PBEsol, harmonic predicts that tetragonal AuPrSb₂ in No. 129 has an antimony mean force constant ⟨F⟩ calculated with PBEsol of 91 N/m.
DFT-PBEsol predicts that tetragonal NaZnAsO₄ (sodium zinc arsenate) in No. 82 has a heat of formation of -1.5 eV/atom.
r2SCAN+rVV10 predicts that LaGa2I5 in P21/m has a total magnetic moment per atom of 0.0 μB/atom.
DFT (r2SCAN) predicts that tetragonal Al₂Ga₂La in No. 139 has a r2SCAN plasma frequency of 5.28 eV, a line resistivity at 8 nm linewidth and 300 K (square cross-section, r2SCAN) of 27.9 μΩ cm, a phonon contribution to the resistivity at 77 K (Ziman formula, r2SCAN meta-GGA) of 3.44 μΩ cm, a phonon-limited (1/ρ)(dρ/dT) at T = 300 K from r2SCAN of 0.36 % per K, a r2SCAN Drude scattering time τ at 300 K of 8.4 fs and a ratio of the largest to the smallest principal resistivity calculated with r2SCAN of 1.55.
a calculation of effective masses (r2SCAN on HSE06+D3's structure, without spin-orbit coupling) gives rhombohedral WS₂ (tungsten disulfide) in No. 160 a hole effective mass in the lightest direction of 0.51 mₑ, a largest principal effective mass of holes of 0.77 mₑ, an energy separation between the highest and second-highest valence bands at the VBM k-point of 2.57 eV, a minimum energy separation to the next conduction band for states near the CBM of 1.12 eV and a smallest energy separation to the next band among states near the valence band maximum of 2.46 eV. When WS2 (single layer, P63/mmc) is measured, the hole mass is 0.4 m_e (monolayer, film, 110 K, ARPES).
r2SCAN+D4 gives HgI2-type zinc chloride a total magnetic moment per atom of 0.0 μB/atom.
a learned potential, on a structure that the potential relaxed and DFT didn't gives orthorhombic PbTlTe₂F₂ in No. 51 an equilibrium volume V_0 from ML force field relaxation only (no DFT relaxation) of 26.70 A^3/atom, a formation energy from a machine-learning potential on its own relaxed structure without DFT relaxation of -1.152 eV/atom and a ΔE_MLIP vs. competing phases (MLIP-relaxed, not DFT-relaxed) of 89 meV per atom.
r2SCAN+rVV10 gives rhombohedral NaSeH in No. 160 an electron DOS mass of 0.29 mₑ, a lightest principal electron mass of 0.27 mₑ, a largest principal value of the conduction-band effective mass tensor of 0.35 mₑ, a vertical energy gap from the conduction band edge to the next band up of 3.67 eV, a density of states effective mass of holes m_dh of 5.00 mₑ and a hole effective mass in the lightest direction of 0.90 mₑ.
r2SCAN+rVV10 gives orthorhombic Ba₂GeSi in No. 38 a largest principal value of ω_p of 2.39 eV and a maximum-to-median ratio of the three principal plasma frequencies of 1.7.
rev-vdW-DF2 predicts that Sb4Te3 in R-3m has a mass density of 6.38 g cm⁻³, an E_compound − E_competing phases of 3 meV per atom and a DOS(E_F) of 0.03 per eV per atom.
DFT (r2SCAN) gives MgS2 in Pa-3 (temperature: 300, carriers: holes, doping: 19) a hole deformation potential of 1.5 eV and an electronic dielectric constant supplied to AMSET of 5.2.
hybrid DFT (HSE06) predicts that perovskite SrTaO2N in I4/mcm has a mean atomic volume of 13 A^3/atom.
a learned potential, Reuss's bound at 300 K, on a structure that the potential relaxed and DFT didn't predicts that Zr5ZnSn3 in P63/mcm has a Reuss bulk modulus at 300 K from a machine-learning interatomic potential of 115.1 GPa.
r2SCAN+rVV10 predicts that NaBe2F5 in P321 has a heat of formation of -3.4 eV/atom.
DFT (r2SCAN) predicts that cubic RuSr₂H₆ in No. 225 has a calculated VBM–CBM gap of 2.6 eV.
rev-vdW-DF2 gives monoclinic SnGeSe₂ in No. 8 a total magnetic moment per atom of 0.0 μB/atom.
DFT (r2SCAN) predicts that triclinic W₄SrNa₃O₇N₅ in No. 1 has a heat of formation of -1.7 eV/atom.
hybrid DFT (HSE06) gives rhombohedral InTl₃Cl₄ in No. 166 a calculated VBM–CBM gap of 2.3 eV.
r2SCAN+rVV10 predicts that hexagonal Co₃LuB₂ in No. 191 has a largest principal value of ω_p of 4.76 eV and a maximum-to-median ratio of the three principal plasma frequencies of 1.8.
r2SCAN+rVV10 gives tetragonal GeP₂ (germanium diphosphide) in No. 113 a sliding energy barrier of 15.37 meV Å⁻².
hybrid DFT (HSE06) predicts that rhombohedral SbCN₃ in No. 167 (remark: without LO-TO splitting) has a maximum zone-center phonon frequency (no LO-TO splitting) of 1368 cm⁻¹.
r2SCAN+rVV10 gives Cd(OH)Br in R3m a calculated minimum direct band gap of 2.16 eV.
DFT (r2SCAN) predicts that tetragonal Ru₂YbSi₂ in No. 139 has a heat of formation of -0.9 eV/atom.
DFT (r2SCAN) gives hexagonal AlHg₅ in No. 194 a mass density of 11.61 g cm⁻³, an E_coh of 0.90 eV/atom and a DOS(E_F) of 0.429 per eV per atom.